According to PET-OMAD-S (machine-learned potential), WP$_{2}$ [Cmc2$_{1}$] (+2.4% uniaxial strain parallel to [100]) has a volume of 15 Å³/atom. In the lab, unstrained WP2 (Cmc21) shows a volume of 14.64 Å³/atom (diffraction).

According to LDA, rock-salt PbS has a bulk modulus of 64 GPa. Measurements on PbS (Fm-3m) find a bulk modulus of 52 GPa.

According to revTPSS, SrPbZrNbO$_{6}$ [P4mm] (pressure: 5 GPa) has a density of states within about 0.2 eV of the Fermi level of 0.350 states/eV per atom.

At the LAK level, CaZn2NSb [Pmmm] shows a density of states within about 0.2 eV of the Fermi level of 0.242 states/eV per atom.

At the LDA level, MnZnTe$_{2}$ [P$\bar{6}$m2] shows a net magnetic moment of 1.2 μB/atom.

According to LDA, Sr$_{2}$MgWO$_{6}$ [P4/mbm] (remark: doubtful: it includes the strain energy of another functional's geometry) has a formation energy of -3.0 eV/atom.

According to HSEsol, MgGeN$_{2}$ [R$\bar{3}$m] (uniaxial [0001] strain of +1.6%, laterally clamped) has a computed band gap of 3.3 eV. Experiment gives MgGeN2 (Pna21) a band gap of 4.28 eV (film, optical transmittance).

According to PBEsol, CrNiB8 [C2/m] has a volume of 7 Å³/atom.

According to PET-OMAD-S (machine-learned potential), wurtzite AlAs [P6$_{3}$mc] (remark: without LO-TO splitting) has a highest zone-center phonon frequency of 355 cm-1. In the lab, AlAs (zinc blende, F-43m) shows a highest zone-centre phonon of 363 cm⁻¹ (Raman).

According to PET-OMat-S (machine-learned potential), SnSi$_{3}$C$_{2}$Ge$_{2}$ [Cm] has a bulk modulus of 104 GPa.

According to PBEsol, HfMoSe4 [Cmmm] has a density of states within about 0.2 eV of the Fermi level of 0.757 states/eV per atom.

At the LDA level, a sheet of Bi$_{2}$Sb$_{4}$Se$_{6}$Te$_{3}$ shows an ionization energy of 5.8 eV.